Within DFT-PBEsol, a slab model of the (100) surface of C2 N3 Rb1 (thickness ≈ 9 Å, As substituted for the outermost N) is found to have an ionization potential of 4.7 eV. Within SCAN, B substituting for C in C (I41/amd) (under -1% of biaxial strain in the (001) plane, 1 in 32) (remark: doubtful: it includes the strain energy of another functional's geometry) is found to have a substitution energy of 1.3 eV. tetragonal Ge1 Si1 W1 (I4mm, #107) was studied in PET-MAD-S 1.6 (machine-learned potential) (remark: without LO-TO splitting), where its top optical phonon equals 361 cm⁻¹. Within DFT (LDA), SbScSe2Te (R3m) (remark: doubtful: it includes the strain energy of another functional's geometry) is found to have an energy of formation of -0.8 eV per atom. Within DFT-PBE, tetragonal Hf1 O8 Si2 Sn1 (I-4m2, #119) is found to have a hole mass (harmonic mean over directions) of 2.281 m_e and a highest zone-centre vibration of the computed cell of 954.7 cm⁻¹. The (100) surface of CuBiOTe (P4/nmm) (4.0 Å film) was studied in PBE+D3, where its density of states within about 0.2 eV of the Fermi level equals 0.141 states/eV per atom. The (1 1 0) surface of monoclinic Mo2 Nb2 W1 (C2/m, #12) (12.7 Å thick film) was studied in DFT-PBEsol, where its density of states within about 0.2 eV of the Fermi level equals 0.779 states/eV per atom. cubic Cd1 Sr1 (Pm-3m, #221) was studied in DFT-PBE, where its lattice constant a equals 4.068 Å, its density equals 4.934 g/cm³, its mean distance to the nearest neighbour equals 3.523 Å and its mean distance from Cd to its 8 nearest neighbours equals 3.523 Å. When it is measured, a = 4.003 Å (cubic). Si-site Al (site 2 of 3) in trigonal C2 Si1 W1 (P3m1, #156) (substituted fraction x = 1/12) was studied in DFT-r2SCAN, where its lattice constant a equals 3.111 Å, its lattice constant c equals 16.62 Å, its mean distance from the doped site to its 4 nearest neighbours equals 2.003 Å and its change in volume per atom equals 0.662 %. Within PW91, the (0 0 1) surface of orthorhombic Ni1 Si2 Ti1 (Pmmn, #59) (4.8 Å thick film) (remark: doubtful: it includes the strain energy of another functional's geometry) is found to have a surface energy of 1.0 J/m². Within DFT-PBEsol, the (1 1 0) surface of orthorhombic Ge2 N2 O1 (Cmc21, #36) (4.9 Å thick film) is found to have a calculated band gap of 2.0 eV. The (1 0 0) surface of orthorhombic Hg2 K1 (Imma, #74) (7.6 Å thick film) was studied in DFT-PBEsol, where its work function equals 3.1 eV. Within DFT-PBEsol, neutral interstitial Cu in tetragonal Ag1 Bi1 Mo2 O8 (I-4, #82) (calculated in a cell of 24 atoms) (remark: doubtful) is found to have a net spin moment of the cell of 0.992 μB. Within DFT-PBE, tetragonal Au1 Tl2 (I4/mcm, #140) is found to have a volume of 26 Å³ per atom. When it is measured, the volume is 24.60 Å³/atom (diffraction). Ge-site Si (next to 1 Al, 4 In and 4 Mn) in tetragonal Al1 Ge2 In1 Mn2 (P4mm, #99) (doped with 25% silicon) was studied in DFT-PBE, where its lattice constant a equals 3.978 Å, its lattice constant c equals 6.074 Å, its mean distance from the doped site to its 9 nearest neighbours equals 2.677 Å and its change in volume per atom equals -2.151 %. Within PBE+D3(BJ), Au2Tl3Ga (Fmm2) (remark: doubtful: it includes the strain energy of another functional's geometry) is found to have an energy of formation of 0.0 eV per atom. The (111) surface of AuIn2 (Fm-3m) (15.1 Å film) was studied in DFT-PBEsol, where its mean distance to the nearest neighbour equals 2.831 Å, its distance between the film's outermost nuclei equals 13.27 Å and its shortest distance between two atoms equals 2.827 Å. Within DFT-PBE, the (1 0 0) surface of orthorhombic Ag1 Bi1 Cl2 S1 (Cmcm, #63) (6.0 Å thick film) is found to have a calculated smallest direct gap of 1.733 eV. A freestanding sheet of Sb2 Se2 Te1 was studied in DFT-PBE, where its electron affinity equals 4.8 eV. Within DFT-PBE, the (0 0 1) surface of tetragonal Li1 Ni1 O2 (I41/amd, #141) (4.2 Å thick film) is found to have a surface energy of 1.2 J/m². monoclinic Cd1 Mg3 Te6 Zn2 (Cm, #8) was studied in DFT-PBEsol, where its mean distance from Cd to its 4 nearest neighbours equals 2.827 Å and its mean distance from Zn to its 4 nearest neighbours equals 2.655 Å. Within DFT-PBE, monoclinic O8 Ti3 V1 (Cm, #8) is found to have a density of 3.718 g/cm³, a mean distance to the nearest neighbour of 1.846 Å, a lattice constant a of 12.20 Å, a lattice constant b of 3.745 Å, a lattice constant c of 6.594 Å and a β of the conventional cell of 107.0 °. Within HSE06@PBE, the (0 0 1) surface of beta-GaAlO3 (22.0 Å thick film) is found to have an electron affinity of 4.7 eV. Within DFT-PBE, a slab model of the (001) surface of Hf1 O2 (thickness ≈ 13 Å, S substituted for the outermost O) is found to have a calculated smallest direct gap of 2.692 eV.